Simulation summary

Calculations on La4Pt3 (R-3c) with DFT-r2SCAN yield a calculated band gap of 0.00 eV. Calculations on Ag$_{3}$Rb$_{3}$P$_{2}$ (R$\bar{3}$m, No. 166) with DFT-r2SCAN yield a shear modulus of 10 GPa and a Young's modulus of 27 GPa. Calculations on the (0001) facet of Ti$_{3}$CrTe$_{6}$ (R$\bar{3}$, No. 148) with DFT-r2SCAN yield a surface energy of 0.35 J/m2. Calculations on the (0001) facet of Pd$_{2}$Rh$_{7}$La$_{3}$ (R$\bar{3}$m, No. 166) with DFT-r2SCAN yield a work function of 2.50 eV. With DFT-HSE06, we obtain for Ti$_{3}$PbO$_{7}$ (P2$_{1}$/m, No. 11) a calculated band gap of 3.41 eV. Calculations on ordered Mg$_{0.75}$Hg$_{0.25}$Te (I$\bar{4}$2m, No. 121) with r2SCAN+rVV10 yield a net magnetic moment of 0.00 μB/atom. With r2SCAN+rVV10, we obtain for the (301) facet of Au$_{5}$Pt$_{4}$ (I4/mmm, No. 139) a work function of 5.59 eV. Calculations on SrY2O4 (Pnma) with DFT-HSE06 (remark: without LO-TO splitting) yield a highest zone-center phonon frequency of 623 cm-1. Calculations on GeV$_{2}$O$_{6}$ (P$\bar{1}$, No. 2) with r2SCAN+U yield a free path beyond which half of the heat is carried at 300 K by the Boltzmann equation in r2SCAN+U of 34.8 nm and a share of the heat-carrying phonons' scattering that is by four-phonon collisions at 300 K by the Boltzmann equation in r2SCAN+U of 4.0 %. With DFT-r2SCAN, we obtain for Ga$_{5}$Lu$_{3}$O$_{12}$ garnet a bulk modulus of 182 GPa. Calculations on CrTlO$_{3}$ (Pnma, No. 62) with r2SCAN+U+rVV10 yield a largest atomic moment of 2.40 μB, a magnetisation of 0.00 T and a lead of parallel spins over the best other order of -23 meV per magnetic atom. Experimentally, it has an ordered moment of 2.46 μB (for Cr, 1.5 K, neutron powder diffraction). Calculations on Cu$_{2}$Li$_{2}$Si (R$\bar{3}$m, No. 166) with DFT-r2SCAN yield a formation energy of -0.21 eV/atom. Calculations on stannite InZn$_{2}$CuS$_{4}$ (I$\bar{4}$2m, No. 121) with the Bethe-Salpeter equation for an X-ray absorption spectrum (on r2SCAN's bands) yield a cross-section at the first peak of the S K edge by the Bethe-Salpeter equation of 0.23 Mb. With phonons at Γ and the response to a field (r2SCAN+rVV10), we obtain for Ga$_{2}$TeSe$_{2}$ (I4$_{1}$md, No. 109) a static permittivity, as AMSET was given it of 8.9 and a polar phonon's effective energy of 24 meV. Calculations on CdCuAgSiTe$_{4}$ (I$\bar{4}$, No. 82) (temperature: 600, bands: hse06, carriers: electrons, doping: 19) with phonons at Γ and the response to a field (r2SCAN) yield a static permittivity, as AMSET was given it of 12.0 and a polar phonon's effective energy of 19 meV. Calculations on Ni$_{4}$Mn (Cmmm, No. 65) with r2SCAN, quasi-harmonic to first order yield a mean linear thermal expansion at 300 K by r2SCAN of 11.33 10⁻⁶/K, a mean linear thermal expansion from 300 to 1000 K by r2SCAN of 12.3 10⁻⁶/K, a mean Grüneisen parameter at 300 K by r2SCAN of 1.84 and a thermal pressure coefficient at 300 K by r2SCAN of 6.42 MPa/K.